Calculated properties

* TaIrAuNi (I-4m2): PBEsol+SOC calculated band gap 0.0 eV
* RbBaCO3F (P-6m2): PBEsol mean electron effective mass 0.57 electron masses
* RhPt2Al4 (R-3m): PBEsol density of states within about 0.2 eV of the Fermi level 0.152 states/eV per atom, shear modulus (Hill average) 90.86 GPa, Young's modulus (Hill average) 232.4 GPa, elastic constant C11 301.2 GPa, elastic constant C12 118.1 GPa, elastic constant C13 111.2 GPa
* SrCuAgSiSSe3 (P1): r²SCAN volume 23 Å³ per atom
* TiNiGe (Pnma), -1.5% biaxial strain in the (001) plane: r2SCAN+rVV10 energy relative to the unstrained cell 6.027 meV/atom, mean in-plane stress, positive in tension -4.869 GPa
* In2Al2P3As (R3m), -1.5% biaxial strain in the (0001) plane: DD-r2SCANH calculated smallest direct gap 1.874 eV
* CdZn5S4Se2 (P3m1): PBEsol volume 21 Å³ per atom
* ordered In0.6Ga0.4As (R3m), (0001) plane strained biaxially by +3%, remaining dimensions unchanged: HSE06 calculated smallest direct gap 0.254 eV
* SrHgO2 (P63/mmc): r²SCAN volume 20 Å³ per atom [experimental value: SrHgO2 (P3221): volume 20.14 Å³/atom (diffraction)]
* V4As2CN (P-3m1): r²SCAN density of states within about 0.2 eV of the Fermi level 0.704 states/eV per atom
* Hf2GaSb3 (P-4m2), at 1.5 GPa: r²SCAN (remark: without LO-TO splitting) highest zone-center phonon frequency 200 cm⁻¹
* vanadium metal (Fddd): LDA (VWN) density of states within about 0.2 eV of the Fermi level 1.334 states/eV per atom, mean Fermi velocity 3.964 10⁵ m/s